Simulation summary

* Sr2LuAsO6 in C2/m: r2SCAN volume 12.7 Å³/atom
* Ge2SeTe in #31: LDA electron effective mass 0.32 m_e
* YOI in R-3m: r2SCAN+D3(BJ) hole mass (harmonic mean over directions) 0.711 m_e, shear modulus (Hill average) 20.85 GPa, Young's modulus (Hill average) 52.96 GPa, elastic constant C11 115.2 GPa, elastic constant C12 36.26 GPa
* LaLuNi4Ga2 in P-6m2: HSE12s volume 16.8 Å³/atom
* BaPd2Ga in #166: TASK calculated band gap 0.00 eV
* Y2TaMoCSi2 in #8, lattice fixed to that of Y2CrMoCSi2: HSE06 density of states within about 0.2 eV of the Fermi level 0.280 states/eV per atom
* AuTlCl4 in #12, lattice fixed to that of AuTlBr4: LDA calculated smallest direct gap 1.461 eV
* Ca3P2 in P63/mmc: GW (G0W0 from r2SCAN) onset of strong absorption (10 per μm) 3.513 eV, reflectance at 589 nm 17.45 %, refractive index at 589 nm 2.435, extinction coefficient at 589 nm 0.000, refractive index at 193 nm 1.917, extinction coefficient at 193 nm 1.610
* P2Se3 in P-3m1: MACE-MPA-0+D3(BJ) (machine-learned potential) shear modulus (Hill average) 19.16 GPa, Young's modulus (Hill average) 50.43 GPa, elastic constant C11 77.16 GPa, elastic constant C12 33.99 GPa, elastic constant C13 30.52 GPa, elastic constant C33 68.64 GPa
* TaMoCo5Rh in #123: r2SCAN+rVV10 (remark: doubtful: a missing or small moment may come from starting with too little spin, or none) formation energy -0.03 eV/atom
* C4H8CuN2O4 in #14, pressure: 6 GPa: HSE06+D3 calculated band gap 3.90 eV
* MnAu2Sn in Fm-3m, -0.75% uniaxial strain along [111]: PBEsol lattice constant a 6.591 Å, density 13.16 g/cm³, mean distance to the nearest neighbour 2.831 Å, shortest distance from Mn to its first shell of neighbours 2.828 Å, longest distance from Mn to its first shell of neighbours 2.863 Å, mean transverse strain 0.278 %
* Rb2ScRuO6 in #225: MACE-MPA-0 (machine-learned potential) volume 13.6 Å³/atom
* In3Al2P3As2 in #8: WC (remark: doubtful: it includes the strain energy of another functional's geometry) formation energy -0.32 eV/atom
* Sc4P3S in #65, +1.6% (100) biaxial strain, out-of-plane dimension fixed: HSE06 calculated band gap 0.00 eV
* Co6NiTa2Si2 in #156: PBEsol+DMFT calculated band gap 0.00 eV
* VW2Si6 in #71, pressure: 4 GPa: r2SCAN lattice constant a 3.168 Å, lattice constant b 7.748 Å, lattice constant c 9.473 Å, density 8.385 g/cm³, mean distance to the nearest neighbour 2.551 Å, shortest distance from Si to its first shell of neighbours 2.529 Å
* WS2 (tungsten disulphide) in #187, pressure: 3 GPa: HSE06+D3 calculated band gap 1.76 eV [experiment: WS2 (P-6m2): optical gap = 2.0 eV (film, 1 layer, photoluminescence)]
* Ta4CrFe3 in #139: r2SCAN magnetic moment 0.26 μB/atom
* Ba2AuN in #160: r2SCAN electron effective mass 0.44 m_e
* Pd6In2SnSb in #187, lattice fixed to that of Ni6In2SnSb: r2SCAN-L density of states within about 0.2 eV of the Fermi level 0.359 states/eV per atom
* SnV2S2Se4 in C2/m: PBEsol+DMFT largest lasting moment of a d shell in the paramagnet 0.246 μB, largest instantaneous moment of a d shell 1.795 μB, mass enhancement of the quasiparticles 1.221
* Zn3HgSe4 in #25, Pm atomic arrangement: HSE06 calculated band gap 1.49 eV
* Nb5Fe in #12: PBEsol density 8.887 g/cm³, mean distance to the nearest neighbour 2.715 Å, lattice constant a 10.08 Å, lattice constant b 3.213 Å, lattice constant c 6.323 Å, β of the conventional cell 108.2 °